DFT results

Crystal  Space group  System  observed  Functional  Remark  Result
TiCo2Ga  Fm-3m  +4.5% biaxial strain in the (001) plane  -  SevenNet-l3i5 (machine-learned potential)  -  lowest ω<sub>opt</sub>(Γ) (< 0 if imaginary) 125.2 1/cm
triclinic SbBr<sub>3</sub>  P-1, triclinic  under an applied pressure of 4 GPa  -  rVV10  without LO-TO splitting  highest-frequency Γ mode without LO–TO splitting 199 1/cm
WInO4  P21/c  -  -  HSE06 hybrid DFT  -  K<sub>0</sub> 203 GPa
TlHTe  P-1  -  -  r2SCAN+D3(BJ)  -  V/N 29.9 Å3/atom
cubic Mg<sub>4</sub>LaY  F-43m, cubic  -  -  WC  -  E<sub>form</sub> -0.09 eV/atom
Mo3AlGa2Sb3  Fmm2  -0.8% biaxial strain in the (100) plane  -  DFT (PBEsol)  without LO-TO splitting  highest-frequency Γ mode without LO–TO splitting 335 1/cm
rutile GeO<sub>2</sub>  -  +2% biaxial strain parallel to (110), zero out-of-plane strain  unstrained GeO2 (rutile, P42/mnm): band gap 4.68 eV (10 K, optical absorption)  TASK  -  theoretical E<sub>g</sub>^dir 2.508 eV
YCuTe2O8  P-1  on the lattice of YCuW2O8  -  r2SCAN meta-GGA  -  density of states within about 0.4 eV of the Fermi energy 0.200 states/eV per atom
tetragonal HfNiSi  P4/nmm, tetragonal  -  -  PET-OMat-S (machine-learned potential)  without LO-TO splitting  highest-frequency Γ mode without LO–TO splitting 367 1/cm
cubic Ba<sub>3</sub>PCl<sub>3</sub>  Pm-3m, cubic  -  -  DFT-LDA  -  m<sub>e</sub>* 0.41 m0
monoclinic InCu<sub>2</sub>Ga<sub>3</sub>O<sub>6</sub>  C2/m, monoclinic  -  -  r2SCAN+D3(BJ)-ATM  -  theoretical bandgap energy 0.00 eV
AlBP2  P-4m2  -  -  GW (G0W0@PBE)  -  theoretical E<sub>g</sub>^dir 1.476 eV
trigonal CaLaPd<sub>2</sub>As<sub>2</sub>  P-3m1, trigonal  uniaxial ε_[11-20] = +3.6%, ε<sub>⊥</sub> = 0  -  r2SCAN+D3(BJ)  -  theoretical bandgap energy 0.00 eV
NaSnP  R3m  -  -  DFT-LDA  -  V/N 24.8 Å3/atom
monoclinic PtPdS<sub>4</sub>  P2<sub>1</sub>/c, monoclinic  -  -  rVV10  -  E<sub>form</sub> -0.39 eV/atom
triclinic Zr<sub>2</sub>TaNb<sub>5</sub>O<sub>12</sub>  P1, triclinic  -  -  DFT (PBEsol)  -  longitudinal sound velocity v<sub>l</sub> (polycrystalline) 6.096 km/s; shear sound speed (polycrystalline) 3.210 km/s; Debye temperature from elastic wave velocities 445.4 K